DFT results

1. boron phosphide (BP) (P6_3/mmc, No. 194): rev-vdW-DF2 cell volume per atom 17.3 Å^3/atom [measured: BP (F-43m): volume 11.68 Å³/atom (diffraction)]
2. Al6As3GaP4 (R3m, No. 160), neutral H_{i}, 42-atom cell, chemical potentials of the pure elements: HSE06 (remark: doubtful: it includes the strain energy of another functional's geometry) defect formation energy 1.95 eV
3. MgYPd4SnPb (C2/m): r2SCAN density 9.664 g/cm3, mean nearest-neighbour (NN) spacing 2.777 Å, cell parameter a 15.73 Å, lattice constant b 4.684 Å, unit-cell parameter c 8.178 Å, angle between the a and c axes of the conventional cell 99.55 °
4. potassium hexafluoroplatinate(V) (KPtF6) (R-3m, No. 166): BLYP electronic DOS in a window of about ±0.4 eV centered on the Fermi energy 0.874 states/eV per atom
5. Hf2Pt4S16TiZr (C2/m, No. 12): r²SCAN+D3(BJ) hole effective mass (harmonic mean over directions) 0.643 m_0
6. C2SV4Zn(11-20) surface (P-6m2, No. 187), 6.0 Å thick layer: PBEsol work function Φ 4.06 eV
7. CuNi2(001) surface (I4_1/amd, No. 141), 10.5 Å thick layer: r²SCAN+rVV10 work function Φ 4.92 eV
8. plutonium oxyfluoride (PuOF) (P4/nmm, No. 129), (100) surface, 5.9 Å thick layer: HISS magnetic moment 1.67 μ_B/atom
9. Ti2TaB6 (P6/mmm), P substituting for B, 1 in 18: PET-OMAD-S (machine-learned potential) ΔE_sub 2.62 eV
10. MoGa5 (C2/c), Sn substituting for Ga (10-fold site), 1 in 30: optPBE-vdW electronic DOS in a window of about ±0.4 eV centered on the Fermi energy 0.311 states/eV per atom
11. Fe2Ni3Pt4 (C2/m, No. 12): r2SCAN cell parameter a 8.216 Å, lattice constant b 3.803 Å, unit-cell parameter c 7.914 Å
12. TaPd2 (I4/mmm), (001) surface, 16.7 Å film: r2SCAN work function Φ 5.11 eV
13. V3Al (P4/mmm): PBEsol cell volume per atom 13.5 Å^3/atom
14. LaMg2Pt2 (Fmmm, No. 69): WC electronic DOS in a window of about ±0.4 eV centered on the Fermi energy 0.493 states/eV per atom
15. MoPd2 (R-3m), (0001) surface, 20.2 Å film: BLYP computed electronic band gap 0.00 eV
16. La3Rh8Sr (R3m, No. 160): r2SCAN electronic DOS in a window of about ±0.4 eV centered on the Fermi energy 0.748 states/eV per atom